Simulation summary

Crystal  Symmetry  Case  measured  Method  Remark  Result
orthorhombic Ra2SO  Imm2, no. 44  -  -  r²SCAN  -  formation energy -2.28 eV per atom
orthorhombic Zn3MgO4  Cmmm, no. 65  -  -  GGA-PBEsol  -  lowest optical phonon at the zone centre (negative if imaginary) 134.0 cm⁻¹; mean lattice thermal conductivity at 300 K 8.974 W/(m K); mean lattice thermal conductivity at 300 K with a single isotope of each element 9.069 W/(m K)
cubic Pb6SiO8  F-43m, no. 216  -  -  MS1  doubtful: it includes the strain energy of another functional's geometry  formation energy -1.44 eV per atom
cubic cesium lithium sulfate  F-43m, no. 216  -  -  SevenNet-l3i5 (machine-learned potential)  -  lowest optical phonon at the zone centre (negative if imaginary) 33.48 cm⁻¹
trigonal Ti5HfC6  P-3m1, no. 164  -  -  MS-B86bl  doubtful: it includes the strain energy of another functional's geometry  formation energy -0.91 eV per atom
orthorhombic Zn5S2Se3  Imm2, no. 44  -1.2% uniaxial deformation along [010]  ZnS0.4Se0.6 (alloy, F-43m): band gap 2.83 eV (film, optical transmittance)  r2SCAN50  -  calculated smallest direct gap 5.326 eV
MgSnHg2S4  Cm  -  -  GGA-PBEsol  -  density of states within about 0.2 eV of the Fermi level 0.081 states/eV per atom
tetragonal Cd2AuZr  P4/mmm, no. 123  -  -  r²SCAN  -  lowest optical phonon at the zone centre (negative if imaginary) 62.65 cm⁻¹
monoclinic Al2PdCuZr2  C2/m, no. 12  -  -  GGA-PBEsol  -  formation energy -0.58 eV per atom
rhombohedral Zn3Cd2S4Se  R3m, no. 160  -  -  GGA-PBEsol  -  lowest optical phonon at the zone centre (negative if imaginary) 32.55 cm⁻¹
tetragonal PdMg2H4  I4/mmm, no. 139  -  -  MACE-MPA-0 (machine-learned potential)  -  shear modulus (Hill average) 36.61 GPa; Young's modulus (Hill average) 93.93 GPa; elastic constant C11 121.5 GPa; elastic constant C12 58.21 GPa; elastic constant C13 30.28 GPa; elastic constant C33 170.0 GPa
NiAuIn  Imma  -  -  HISS  -  density of states within about 0.2 eV of the Fermi level 0.328 states/eV per atom
monoclinic GaNb5  P2/m, no. 10  +0.75% uniaxial deformation along [100]  -  r²SCAN  -  lattice constant a 4.506 Å; lattice constant b 3.432 Å; lattice constant c 7.160 Å; density 8.441 g/cm³; mean distance to the nearest neighbour 2.804 Å; shortest distance from Nb to its first shell of neighbours 2.774 Å
tetragonal ZnPd2MgLa  I-4m2, no. 119  fixed SrMgPd2Zn cell  -  LDA  -  calculated band gap 0.00 eV
chalcopyrite CuBS2  -  +0.75% (100) biaxial strain  -  GGA-PBEsol  -  volume 13.9 Å³ per atom
Ga4Al3PAs6  R3m  -  -  GGA-PBEsol  -  volume 22.4 Å³ per atom
CaWO4  I41/a  -3% uniaxial strain along [001]  -  DD-RSH-CAM  -  calculated band gap 7.43 eV
hexagonal AgBaP  P-6m2, no. 187  -3% uniaxial deformation along [0001]  -  r²SCAN  -  calculated smallest direct gap 1.008 eV
orthorhombic tellurium trioxide  Pnna, no. 52  -  TeO3 (VF3-type rhombohedral (phase I, beta-TeO3), R-3c): band gap 3.25 eV (powder)  HSE  -  calculated band gap 3.31 eV
trigonal V2Ag2MgBaO8  P-3, no. 147  +0.75% uniaxial deformation along [1-100]  -  HSE12s  -  calculated band gap 4.70 eV
trigonal Ti3STe5  P3m1, no. 156  fixed Hf3STe5 cell  -  HSE  -  calculated band gap 0.00 eV
LaAuAl  C2/m  -  -  MACE-MPA-0 (machine-learned potential)  -  formation energy -0.65 eV per atom
monoclinic Au2SiSe3  Cc, no. 9  -  -  PET-OMat-S (machine-learned potential)  -  formation energy -0.18 eV per atom
tetragonal NiPdIn2  P4/mmm, no. 123  -  -  GGA-PBEsol  without LO-TO splitting  highest zone-center phonon 194 cm⁻¹